## AgCd2GaSe4 (silver cadmium gallium selenide) (space group Cm, no. 8)
r2SCAN0 results
computed maximum gap around the Fermi energy: 1.528 eV
computed ε(lowest unoccupied) − ε(highest occupied): 1.528 eV
expt.: AgCd2GaSe4 (phase not stated): band gap 1.7 eV (293 K, approximate value)

## ordered In0.375Al0.625P (space group R3m, no. 160), Si_{P} defect (site 1 of 8), 1-in-24 replacement
PBEsol results
substitutional energy: 1.92 eV

## intermetallic CaY3Bi4 (space group P2/c, no. 13)
MACE-MPA-0 (machine-learned potential) results
average volume per atom: 32.6 Å3/atom

## La3CuAl3Si2 (lanthanum copper aluminum silicide) (space group P31m, no. 157), Sb_{Si} defect, 1-in-6 replacement
SOGGA results
substitutional energy: -0.32 eV

## ScTi2InC (scandium titanium indium carbide) (space group P4/mmm, no. 123), C_{i}^0 defect, simulation box of 30 atoms
PBEsol results
near-Fermi-level density of states (DOS, window half-width ≈ 0.4 eV): 0.584 states/eV per atom

## intermetallic Hf5RuRh4, film with its surfaces parallel to the (110) planes, ca. 9 Å thick
r2SCAN results
near-Fermi-level density of states (DOS, window half-width ≈ 0.2 eV): 0.524 states/eV per atom

## intermetallic Mo5Ir4Rh (space group P4/mmm, no. 123)
PBEsol results
near-Fermi-level density of states (DOS, window half-width ≈ 0.2 eV): 0.556 states/eV per atom
G_VRH: 184.1 GPa
Young's modulus E in the Hill approximation: 465.9 GPa
C11: 660.0 GPa
C12: 95.32 GPa
C13: 229.7 GPa

## intermetallic Ti2CoPd (space group P4/mmm, no. 123), (110) surface plane, thickness t = 5.9 Å
r2SCAN results
remark: doubtful
γ_surf: 1.91 J/m²

## La2FeAlO6 (space group I4/m), neutral Al vacancy, 40-atom cell, from the pure elements
PBEsol results
remark: not the ground state
formation enthalpy: 6.07 eV

## intermetallic TiAl5 (space group C2/m, no. 12)
MACE-MPA-0 (machine-learned potential) results
average volume per atom: 16.1 Å3/atom

## FrPbF3 (francium lead fluoride) (space group Pm-3m, no. 221), In_{Pb} defect, 1-in-7 replacement
HSE06 results
computed maximum gap around the Fermi energy: 2.612 eV
computed ε(lowest unoccupied) − ε(highest occupied): 1.022 eV
M_tot per cell: 1 μ_B
highest spin moment of any atom: 0.452 μ_B

## intermetallic Ti5MnPt6 (space group Immm, no. 71)
SevenNet-0 (machine-learned potential) results
remark: without LO-TO splitting
highest-frequency Γ mode without LO–TO splitting: 215 1/cm

## chalcopyrite AgGaSe2 (space group I-42d)
HSE06 results
computed maximum gap around the Fermi energy: 1.456 eV
computed ε(lowest unoccupied) − ε(highest occupied): 1.456 eV
expt.: band gap 1.7 eV (optical absorption edge)

## BaZrN2 (space group P4/nmm), (100) surface, 4.1 Å film
PBEsol results
ionization potential: 2.84 eV

## CsLaTe2 (space group R-3m), (11-20) surface, 9.4 Å film
HSE06 results
γ_surf: 0.38 J/m²

## Rh2ZnB (rhodium zinc boride) (space group Cmcm, no. 63), (110) surface plane, thickness t = 5.6 Å
HISS results
near-Fermi-level density of states (DOS, window half-width ≈ 0.2 eV): 0.289 states/eV per atom